First-principles data

Compound	Symmetry	System	Functional	V/N [Å3/atom]	expt.
WC-type zirconium monosulfide	-	-	AM05	17	ZrS (P4/nmm): volume 19.88 Å³/atom (diffraction)
GeO₄Ti	No. 65	+1.6% biaxial strain in the (001) plane	PET-OMat-S+D3(BJ) (machine-learned potential)	10	-
Al₂C₄Mo₃Ti₃	No. 156	at 5 GPa	PBEsol	12	-
HfZrGeSiO8	I-4	+1.5% uniaxial strain along [100]	PET-MAD-S 1.6+D3(BJ) (machine-learned potential)	10	-
Ba₂AlTaO₆ (barium aluminum tantalate)	No. 123	-	SevenNet-l3i5 (machine-learned potential)	13	-
HfNbCo2Si2	Pmc21	-	PBE	14	-
B2 VRu	Pm-3m	+2% biaxial strain in the (001) plane	r2SCAN	14	unstrained VRu (Pm-3m): volume 13.50 Å³/atom (diffraction)
NbO₆Sr₂Zr	No. 123	-	PET-OMat-S (machine-learned potential)	14	-
AlInN₂	No. 156	-	rev-vdW-DF2	13	-
CN₃Ti₄	No. 65	-0.8% biaxial strain in the (010) plane	GFN1-xTB (tight binding)	9	-
AlAsInSb	No. 156	-	MACE-MPA-0 (machine-learned potential)	29	-
HfO₄W	No. 31	-	r2SCAN	12	-
CuF	Fm-3m	-	optB88-vdW	12	-
Mo₂N₃W	No. 187	-	PET-OMat-S (machine-learned potential)	10	-
B₄CrY	No. 55	-	PBE	10	volume 9.87 Å³/atom (diffraction)
BiNbTe₄	No. 11	-	vdW-DF-C09	29	-
T′-neodymium cuprate	-	-	SevenNet-0 (machine-learned potential)	14	volume 13.45 Å³/atom (20 K, diffraction)
As₂Ga₃P	No. 156	-	PET-MAD-S 1.6+D3(BJ) (machine-learned potential)	22	-
HfO₈TiZr₂	No. 8	-	PBEsol	13	-
AsBiSr₃	No. 221	at 1.5 GPa	PET-OMat-S+D3(BJ) (machine-learned potential)	37	-
TiSiN2O	Cc	at 8 GPa	r2SCAN	13	-
zinc-blende GeSi	No. 216	+2% uniaxial strain along [111]	Tersoff (force field)	22	-
Ba₂O₉SrTi₃	No. 65	-3% biaxial strain in the (001) plane	PBEsol	12	-
B5N3As2	Imm2	-	r2SCAN	9	-
GeSiVZr	No. 25	+1.2% biaxial strain in the (001) plane	vdW-DF-cx	16	-
PPdTe	No. 8	-2% uniaxial strain along [100]	LDA	19	-
Heusler AlNbRu₂	-	-	PBE	15	volume 14.43 Å³/atom (diffraction)
Ge3Si	R3m	-2.25% biaxial strain in the (0001) plane	PBEsol	21	-
Ga₃InS₂Se₂	No. 156	+1.5% uniaxial strain along [1-100]	PBE+D3(BJ)	24	-
PtS₄Sn	No. 10	at 4 GPa	PBE+D3(BJ)	18	-
HfNb3Si4	Pm	-	PBE	16	-
Ag2CO3	C2/m	-	PBE	14	Ag2CO3 (P21/m): volume 12.57 Å³/atom (diffraction)